DFT results

CSi2 (#164), ε_[11-20] = +0.75%, uniaxial | PBEsol | a-axis lattice constant: 3.204 Å | lattice constant c: 8.608 Å | mass density: 2.949 g/cm³ | mean nearest-neighbour (NN) spacing: 1.909 Å | minimum first-shell distance around C: 1.893 Å | distance from carbon to the furthest atom in its first coordination sphere: 1.948 Å
YSc3InN5 (#44) | PBEsol | hole effective mass mh* harmonically averaged over directions: 0.450 m_e
ordered Ga0.25In0.75N (#25) | MACE-MPA-0 (machine-learned potential) | V/N: 14 Å³/atom
CuZr (#8), ε_[100] = +1.6%, uniaxial | EAM (force field) (remark: doubtful: it relaxed to a cell whose proportions differ from the given one's by over 8%) | strain energy per atom: 1.899 meV/atom | tension-positive uniaxial stress: 2.052 GPa
SiGe9 (Imm2) | SevenNet-l3i5 (machine-learned potential) | bulk modulus B: 65 GPa
magnesium dichloride (#136), (001)-plane biaxial strain: +2%, cell clamped out of plane | PBE | static dielectric constant κ: 12
Cu4In3Sn (#25) | r2SCAN | a-axis lattice constant: 3.510 Å | b lattice parameter: 4.102 Å | lattice constant c: 9.810 Å | mass density: 8.434 g/cm³ | mean nearest-neighbour (NN) spacing: 2.622 Å | minimum first-shell distance around Sn: 2.724 Å
NaLaMn2O6 (P4/mmm), spins ferromagnetic | PBEsol | V/N: 11 Å³/atom
zincblende Si0.5Ge0.5, under +1.12% shear between [110] and [001] | PET-OMat-S (machine-learned potential) | lowest optical phonon frequency at Γ (imaginary shown as negative): 397.1 cm⁻¹
In3AlN4 (R3m) | PBE (remark: doubtful: the gap is so narrow that the bands may be crossed or inverted) | computed band gap: 0.0 eV
molybdenum (#194), P = 6 GPa | PBEsol | V/N: 15 Å³/atom; vs observed: Mo (Im-3m) at ambient pressure: volume = 15.58 Å³/atom (diffraction)
RuIr (#221) | TPSS | mean density of states in a window of roughly ±0.2 eV centred on EF: 1.465 states/eV per atom | Fermi velocity averaged over the Fermi surface: 4.224 10⁵ m/s | spin polarization near EF: -9.01 % | largest atomic spin magnetic moment: 0.960 Bohr magnetons
Hf3Ti2N5 (R-3m), +2% uniaxial strain along [0001], other dimensions held | PBE | mean density of states in a window of roughly ±0.2 eV centred on EF: 0.372 states/eV per atom | strain energy per atom: 5.673 meV/atom | tension-positive uniaxial stress: 8.506 GPa
Ag3CuIn8 (#21), -3% (001) biaxial strain | r2SCAN | a-axis lattice constant: 5.368 Å | b lattice parameter: 9.394 Å | lattice constant c: 9.894 Å | mass density: 8.692 g/cm³ | mean nearest-neighbour (NN) spacing: 2.812 Å | minimum first-shell distance around In: 2.853 Å
Hg2Zn6S7Se (#156), -2% (11-20) biaxial strain | SevenNet-0 (machine-learned potential) | strain energy per atom: 5.454 meV/atom | ⟨σ∥⟩ (tension positive): -1.943 GPa
InGa2AlSb4 (Cm), at 3 GPa | PBE | V/N: 30 Å³/atom
MoMn (Cmmm), -0.5% uniaxial strain along [100] | PBEsol | distance from manganese to the furthest atom in its first coordination sphere: 3.055 Å | avg. transverse strain εT: 0.184 %
Ti4CN3 (Pmmm) | LDA | V/N: 9 Å³/atom
In4GaSb3N2 (#44) | PET-MAD-S 1.6 (machine-learned potential) | bulk modulus B: 66 GPa
Ti2TaNbCo8 (R3m), +4.5% uniaxial strain along [11-20] | PBEsol | lattice constant c: 22.61 Å | mass density: 9.543 g/cm³ | mean nearest-neighbour (NN) spacing: 2.400 Å | minimum first-shell distance around Co: 2.320 Å | distance from cobalt to the furthest atom in its first coordination sphere: 2.941 Å | avg. transverse strain εT: -1.123 %
Pb2SSe (C2/m) | MACE-MPA-0 (machine-learned potential) | formation enthalpy: -0.6 eV/atom
zincblende zinc(II) sulfide (#216) | GW (G0W0 from PBE) | computed minimum direct band gap: 3.364 eV; vs observed: band gap = 3.67 eV (cubic, 298 K)
RuSi2 (Fm-3m) | PBEsol | lowest optical phonon frequency at Γ (imaginary shown as negative): 264.5 cm⁻¹
β-gallium(II) sulfide, initial space group P63/mmc | PBE+D3(BJ) | relative energy vs. the P-6m2 polymorph: 0.40 meV/atom
Mg2LaTaO6 (#148), +2% (0001) biaxial strain | PBEsol (remark: doubtful) | hole effective mass mh* harmonically averaged over directions: 1.341 m_e
TiMo (#221) | WC (remark: doubtful: it includes the strain energy of another functional's geometry) | relative energy vs. the Cmmm polymorph: 49.64 meV/atom
Zr8O13 (#148) | MACE-MPA-0 (machine-learned potential) (remark: without LO-TO splitting) | top zone-centre optical mode: 592 cm⁻¹
magnesia | PBEsol+D3(BJ) | V/N: 9 Å³/atom; vs observed: volume = 9.34 Å³/atom (300 K, diffraction)
TiPtNi2Si4 (Pm), +0.75% uniaxial strain along [001] | PBEsol | V/N: 13 Å³/atom
TiPBr (#187), -0.75% (0001) biaxial strain | vdW-DF2 | strain energy per atom: 1.188 meV/atom | ⟨σ∥⟩ (tension positive): -1.016 GPa
zinc-blende GaSb (F-43m) | PBEsol | G_VRH: 30.30 GPa | E_VRH: 75.82 GPa | elastic modulus C11: 79.62 GPa | elastic modulus C12: 36.29 GPa | elastic modulus C44: 37.95 GPa | Poisson's ratio (Hill): 0.251; vs observed: shear modulus = 34.2 GPa (isotropic average of measured elastic constants), Young's modulus = 88 GPa (zincblende, isotropic polycrystal average), C11 = 88.39 GPa (298 K, ultrasonic wave velocities), C12 = 40.3 GPa (cubic), C44 = 43.3 GPa (cubic, 298 K), Poisson's ratio = 0.3 (sphalerite)
ordered In0.5Ga0.5N (#156), (11-20)-plane biaxial strain: +3%, cell clamped out of plane | GFN1-xTB (tight binding) | strain energy per atom: 16.16 meV/atom | ⟨σ∥⟩ (tension positive): 5.410 GPa